Simulation summary

Compound & Symmetry & Case & Functional & Result & observed \\
\hline
CuGaSSe & P3m1 & arsenic replacing sulfur, 11.1% As doping & DFT (PBEsol) & a 3.853 Å; lattice parameter c 6.371 Å; average nearest-neighbor distance at the 4-coordinate dopant site 2.422 Å; per-atom volume change ΔV/V$_{0}$ 0.097 % & - \\
ordered Sn$_{0.5}$Si$_{0.5}$C & I-42d & lead replacing tin, 1 out of 8 & DFT (PBE) & a 4.759 Å; lattice parameter c 9.333 Å; average nearest-neighbor distance at the 4-coordinate dopant site 2.262 Å; per-atom volume change ΔV/V$_{0}$ 0.800 % & - \\
cubic HgTe & F-43m & - & DFT (PBEsol) & a 6.510 Å; calculated density 7.900 g/cm3; average nearest-neighbor distance 2.819 Å; shortest nearest-neighbor distance 2.819 Å & a = 6.453 Å (zincblende, 300 K), density 8.07 g/cm³ (coloradoite, natural mineral, specific gravity) \\
YRu$_{3}$B$_{2}$ & Cmmm & ε$_{biaxial}$ = -1.6%, strain plane (10-10) & DFT-LDA & a 5.332 Å; b 9.528 Å; lattice parameter c 2.925 Å & - \\
LuAu$_{3}$Al$_{7}$ & R-3c & - & DFT (r2SCAN) & a 8.015 Å; lattice parameter c 20.90 Å & a = 7.991 Å (single crystal, 295 K, single-crystal X-ray diffraction) \\
MgSnSb$_{2}$ & R3m & - & DFT (PBEsol) & a 4.632 Å; lattice parameter c 22.16 Å; calculated density 4.677 g/cm3; average nearest-neighbor distance 2.780 Å; shortest nearest-neighbor distance 2.725 Å & - \\
C15 ZrFe$_{2}$ & - & - & DFT (PBEsol) & a 6.935 Å & a = 7.056 Å (MgCu2 type) \\
ordered MgS$_{0.25}$Se$_{0.75}$ & Pm & - & DFT (PBEsol) & a 6.688 Å; b 4.168 Å; lattice parameter c 7.227 Å & - \\
ordered Cd$_{0.5}$Mg$_{0.5}$Te & P3m1 & - & DFT (PBEsol) & a 4.573 Å; lattice parameter c 7.460 Å; calculated density 4.816 g/cm3; average nearest-neighbor distance 2.795 Å; average distance from Mg to its 4 nearest neighbors 2.789 Å & - \\
α-CaAlF5 & C2/c & In substituting for Al, 1 in 4 & DFT (PBE) & a 8.951 Å; b 6.512 Å; lattice parameter c 7.598 Å; average nearest-neighbor distance at the 6-coordinate dopant site 2.081 Å; per-atom volume change ΔV/V$_{0}$ 5.122 % & - \\
HgZnSSe & P3m1 & Cu substituting for Zn, 1 in 9 & DFT (r2SCAN) & a 4.070 Å; lattice parameter c 6.746 Å; average nearest-neighbor distance at the 4-coordinate dopant site 2.391 Å; per-atom volume change ΔV/V$_{0}$ -0.728 % & - \\
Nb$_{2}$W$_{2}$Mo & Cm & zirconium replacing niobium (8-fold site), 10% Zr doping & DFT (r2SCAN) & a 10.18 Å; b 3.213 Å; lattice parameter c 7.203 Å; average nearest-neighbor distance at the 8-coordinate dopant site 2.834 Å; per-atom volume change ΔV/V$_{0}$ 0.697 % & - \\
MoPI & P6$_{3}$mc & sulfur replacing iodine, 1 out of 8 & r²SCAN+rVV10 & a 3.364 Å; lattice parameter c 12.66 Å; average nearest-neighbor distance at the 3-coordinate dopant site 2.410 Å; per-atom volume change ΔV/V$_{0}$ -1.565 % & - \\
NbWSe$_{2}$Te$_{2}$ & P3m1 & phosphorus replacing selenium (next to 3 Nb), 1 out of 8 & PBE+D3(BJ) & a 3.450 Å; lattice parameter c 13.18 Å; average nearest-neighbor distance at the 3-coordinate dopant site 2.425 Å; per-atom volume change ΔV/V$_{0}$ -0.198 % & - \\
Ga2SeS & P-6m2 & Cd substituting for Ga (next to 1 Ga and 3 S), 1 in 16 & PBE+D3(BJ) & a 3.729 Å; lattice parameter c 15.39 Å; average nearest-neighbor distance at the 4-coordinate dopant site 2.519 Å; per-atom volume change ΔV/V$_{0}$ -0.022 % & - \\
BaMg$_{2}$Tl & Fm-3m & - & DFT (PBEsol) & a 7.630 Å; calculated density 5.837 g/cm3; average nearest-neighbor distance 3.304 Å; shortest nearest-neighbor distance 3.304 Å & - \\
Al2AsSb & R3m & Sn substituting for Al (next to 3 As and 1 Sb), 1 in 14 & DFT (PBE) & a 4.279 Å; lattice parameter c 20.79 Å; average nearest-neighbor distance at the 4-coordinate dopant site 2.804 Å; per-atom volume change ΔV/V$_{0}$ 2.459 % & - \\
Ga2AlAs3 & P1 & - & DFT (PBE) & a 4.072 Å; b 7.053 Å; lattice parameter c 10.76 Å & - \\
TiNiSi & F-43m & cobalt replacing nickel, 12.5% Co doping & DFT (PBEsol) & a 5.517 Å; average nearest-neighbor distance at the 8-coordinate dopant site 2.370 Å; per-atom volume change ΔV/V$_{0}$ 0.118 % & - \\
WV2MoO10 & P-4 & - & DFT (PBEsol) & a 6.617 Å; lattice parameter c 4.392 Å; calculated density 4.678 g/cm3; average nearest-neighbor distance 1.731 Å; average nearest-neighbor distance for vanadium atoms 1.607 Å & - \\
PdPtTe$_{2}$ & Pmmm & - & DFT (PBEsol) & a 3.954 Å; b 3.966 Å; lattice parameter c 6.713 Å & - \\
Zn$_{2}$GaAl$_{3}$O$_{8}$ & R-3m & fluorine replacing oxygen (next to 2 Al, 1 Ga and 1 Zn), 1 out of 16 & DFT (PBEsol) & a 5.790 Å; lattice parameter c 14.46 Å; average nearest-neighbor distance at the 4-coordinate dopant site 2.126 Å; per-atom volume change ΔV/V$_{0}$ 2.791 % & - \\
Ni2AgSn & R-3m & Cu substituting for Ag, under +1.6% of biaxial strain in the (111) plane, 25% Cu & DFT (PBE) & a 4.449 Å; lattice parameter c 10.49 Å; average nearest-neighbor distance at the 8-coordinate dopant site 2.581 Å; per-atom volume change ΔV/V$_{0}$ -1.117 % & - \\
Ga$_{5}$Sb$_{4}$Bi & R3m & - & DFT (PBE) & a 4.434 Å; lattice parameter c 54.15 Å; calculated density 5.643 g/cm3; average nearest-neighbor distance 2.701 Å; shortest nearest-neighbor distance 2.692 Å & - \\
TiSiN2O & Cm & F substituting for O (next to 2 Ti), 25% F & DFT (PBE) & a 5.337 Å; b 9.635 Å; lattice parameter c 5.236 Å; average nearest-neighbor distance at the 2-coordinate dopant site 1.945 Å; per-atom volume change ΔV/V$_{0}$ -0.251 % & - \\
In$_{3}$P$_{2}$As & I4/mmm & lead replacing indium (next to 4 As and 2 P), 16.7% Pb doping & DFT (r2SCAN) & a 3.968 Å; lattice parameter c 16.81 Å; average nearest-neighbor distance at the 6-coordinate dopant site 2.827 Å; per-atom volume change ΔV/V$_{0}$ 2.427 % & - \\
BaPtZnGa & R3m & - & DFT (PBEsol) & a 4.403 Å; lattice parameter c 16.98 Å & - \\
NiCuAl$_{2}$ & P4/mmm & - & DFT (PBE) & a 2.934 Å; lattice parameter c 5.892 Å & - \\
GaBAs2 & P3m1 & - & DFT (PBE) & a 3.718 Å; lattice parameter c 12.52 Å; calculated density 5.106 g/cm3; average nearest-neighbor distance 2.226 Å; shortest nearest-neighbor distance 2.096 Å & - \\
Cd$_{2}$P$_{2}$O$_{7}$ & C2/m & - & DFT (PBE) & a 6.919 Å; b 9.045 Å; lattice parameter c 4.667 Å & - \\
C & Fmmm & - & rVV10 & a 2.471 Å; b 4.278 Å & a = 2.456, b = 4.254, c = 6.696 Å (diffraction, on the paper's own axes) \\
layered LiRhO2 & R-3m & - & DFT (PBE) & a 3.079 Å; lattice parameter c 14.15 Å; calculated density 6.081 g/cm3; average nearest-neighbor distance 2.106 Å; average distance from Li to its 6 nearest neighbors 2.194 Å & a = 3.018, c = 14.2 Å (powder) \\